* GaAl$_{2}$Bi$_{3}$ in Imm2, orthorhombic: M11 calculated band gap E$_{g}$ 2.75 eV
* Ca3NAs in P63/mmc: HSE06 (remark: without LO-TO splitting) highest optical phonon frequency at Γ 641 cm⁻¹
* MnRe3Ga4Si4 in I4mm: r2SCAN+rVV10 (remark: doubtful: it includes the strain energy of another functional's geometry) energy of mixing ΔE$_{mix}$ (reference states: ReGaSi and MnGaSi, both in space group P4/nmm) 17.07 meV atom⁻¹
* Cs2CdZnF6 in Fm-3m: PBEsol lowest ω$_{opt}$(Γ) (< 0 if imaginary) 79.41 cm⁻¹
* NaBaCaAgBr$_{6}$ in R3, rhombohedral: PBEsol static dielectric constant 7.6
* BaNaAuF6 in C2: HSE03 calculated band gap E$_{g}$ 3.73 eV
* LiTaN2 in I-42d, on the lattice of LiVN2: PET-MAD-S 1.6 (machine-learned potential) (remark: without LO-TO splitting) highest optical phonon frequency at Γ 874 cm⁻¹
* wurtzite CdS in P63mc, +1.5% uniaxial strain along [1-100]: PBEsol cell volume per atom 24.9 Å³ per atom; vs measured: unstrained CdS (P63mc): volume 25.12 Å³/atom (diffraction)
* PrNiB2 in Amm2: MS-B86bl (remark: not the ground state) magnetic moment 0.54 μB per atom
* VMo3Cu4Al4 in I4mm, at 8 GPa: MACE-MPA-0 (machine-learned potential) (remark: without LO-TO splitting) highest optical phonon frequency at Γ 329 cm⁻¹
* ordered Si$_{1.5}$Ge$_{1.5}$N$_{4}$ in R-3m, rhombohedral: r2SCAN+rVV10 hole conductivity effective mass (directional harmonic mean) 0.802 mₑ
* NiIn$_{2}$ in Fm-3m, cubic, biaxially strained by +1% in the (001) plane: HSE06 cell volume per atom 19.8 Å³ per atom
* TiGaB in P-6m2, hexagonal, biaxially strained by +0.5% in the (0001) plane: MACE-MPA-0 (machine-learned potential) (remark: without LO-TO splitting) highest optical phonon frequency at Γ 618 cm⁻¹
* RbMgTlF$_{4}$ in I4mm, tetragonal, biaxially strained by -1.2% in the (001) plane: PBE0+SOC calculated band gap E$_{g}$ 5.70 eV
* Sc2InN in P63/mmc: HSE06 calculated band gap E$_{g}$ 0.00 eV
* MgHfPd in P4/nmm, tetragonal: HSE06 lowest ω$_{opt}$(Γ) (< 0 if imaginary) 89.31 cm⁻¹